Calculated properties

compound & space group & system & method & remark & result & experiment \\
\hline
α-cristobalite SiO2 & P41212 & - & non-SCC DFTB (tight binding) & - & ΔE relative to C2/c -5.04 meV/atom & - \\
wurtzite InAs & P63mc & +1.5% biaxial strain in the (0001) plane & DFT (PBE) & without LO-TO splitting & highest-frequency Γ mode without LO–TO splitting 193 1/cm & InAs (P63mc): highest zone-centre phonon 217.2 cm⁻¹ (nanostructure, 78 K, Raman scattering) \\
KRbAl2Ge2O8 & P3 & +2% biaxial strain in the (0001) plane & DFT (r2SCAN) & - & V/N 16.3 Å³ per atom & - \\
Lu2CoAl8 & P4/mmm & - & PET-OMat-S (machine-learned potential) & - & lowest Γ-point phonon frequency excluding acoustic modes (imaginary reported as negative) 89.57 1/cm & - \\
orthorhombic Ba₂SiO₄ & Pnma & -1.5% biaxial strain in the (010) plane & PBE+D4 & - & computed lowest direct bandgap 5.091 eV & - \\
ZrPtSe₄ & P2/m & - & r²SCAN+D3(BJ) & - & crystal density 7.128 g/cm³; avg. NN distance rNN 2.574 Å; lattice parameter along the a axis 6.062 Å; b lattice parameter 3.758 Å; lattice constant c 6.161 Å; angle β between the conventional lattice vectors a and c 92.17 ° & - \\
NdRu₃Si₂ & P6/mmm & - & MACE-MPA-0 (machine-learned potential) & - & V/N 16.8 Å³ per atom & - \\
L12 Fe₃Pt & Pm3̄m & - & DFT (PBEsol) & - & elastic stiffness c12 175.2 GPa; elastic stiffness c44 105.2 GPa; maximum atom-resolved spin moment 2.577 μB; ν_VRH 0.359; speed of sound (longitudinal, polycrystalline) 4.727 km/s; vt (polycrystal) 2.217 km/s & ordered moment 2.7 μB (ordered fcc, for Fe) \\
SrLa & P-6m2 & - & PET-MAD-S 1.6 (machine-learned potential) & - & formation enthalpy 0.13 eV atom⁻¹ & - \\
Si₂GeO₆ & C222 & -2% biaxial strain in the (010) plane & PBE+D3(BJ) & - & energy difference ΔE with respect to the unstrained lattice 6.196 meV/atom; average in-plane stress (tensile positive) -3.379 GPa & - \\
SiCO4 & C2 & - & DFT-LDA & - & V/N 12.3 Å³ per atom & - \\
GaSe & - & 2D sheet, on the lattice of GaS & RPBE & - & ionization potential (IP) 5.60 eV & - \\
BaMnGe₃O₉ & P6̄c2 & - & PBE+U & - & magnetic moment per atom 0.00 μ_B/atom & - \\
FeNi & P4/mmm & on the lattice of FePt & PW91 & - & magnetic moment per atom 1.75 μ_B/atom & unstrained Fe0.5Ni0.5 (alloy, Fm-3m): saturation moment per atom 1.69 μB (experimental value quoted from Swartzendruber et al.) \\
Mo₂S₃Te & P3m1 & +1% uniaxial strain along [11-20] & hybrid DFT (HSE06) & - & computed VBM–CBM gap 0.48 eV & - \\
GeSn₃O₈ & P4̄m2 & - & DFT (PBEsol) & - & formation enthalpy -1.63 eV atom⁻¹ & - \\
MgCdS₂ & R3m & - & DFT (PBE) & - & lattice parameter along the a axis 4.108 Å; lattice constant c 20.07 Å; crystal density 3.412 g/cm³; avg. NN distance rNN 2.489 Å & - \\
ZnBeSeTe & P3m1 & - & DFT (PBE) & - & V/N 23.1 Å³ per atom & - \\
MoTe₂ & - & 2D sheet, +1.6% uniaxial strain in its plane, at right angles to a shortest lattice vector, other dimensions held & DFT (r2SCAN) & - & energy difference ΔE with respect to the unstrained lattice 2.182 meV/atom; 2D uniaxial stress σ (positive in tension) 1.332 N/m & - \\
WTe2 & - & sheet, +1.5% uniaxial strain along a shortest lattice vector & WC & - & CBM effective mass 0.30 m_e & - \\
VFe₂ & P3̄m1 & - & PET-OMat-S (machine-learned potential) & - & lowest Γ-point phonon frequency excluding acoustic modes (imaginary reported as negative) 69.81 1/cm & - \\
C49-TiSi₂ & - & - & r²SCAN+SOC & - & electronic density of states near the Fermi level (within about 0.2 eV) 0.245 states/eV per atom & - \\
TiVO₄ & P2₁/m & -3% biaxial strain in the (100) plane & DFT (PBE) & doubtful: the cells may differ in a second way, such as a distortion that only some of them made, so their differences needn't come from the stated change & V/N 15.4 Å³ per atom & - \\
Si₃CGe₂ & P3m1 & -1.5% biaxial strain in the (0001) plane & DFT (PBEsol) & - & V/N 17.0 Å³ per atom & - \\